Computed values

Within HSE06, a neutral F-site vacancy (3-fold site) in Cs2F5OSb (I4mm) (36 atoms/cell) (remark: doubtful) is found to have a computed largest gap near EF of 2.337 eV.
Within HSE06, a neutral Sc-site vacancy in Bi3O6Sc (P2_1/c) (40 atoms/cell) (remark: doubtful) is found to have a computed largest gap near EF of 1.032 eV.
Al3GaN4 (P-1) was studied in HSE06, where its computed largest gap near EF equals 4.546 eV and its computed ε(lowest unoccupied) − ε(highest occupied) equals 4.546 eV. When Al0.75Ga0.25N (alloy, wurtzite, P63mc) is measured, the band gap is 5.25 eV (film, 300 K, deep-UV photoluminescence).
Sn replacing Al (site 2 of 6) in Al6As3PSb2 (Pm) (4.17% Sn-doped) was studied in HSE06, where its computed largest gap near EF equals 1.345 eV and its computed ε(lowest unoccupied) − ε(highest occupied) equals 0.000 eV.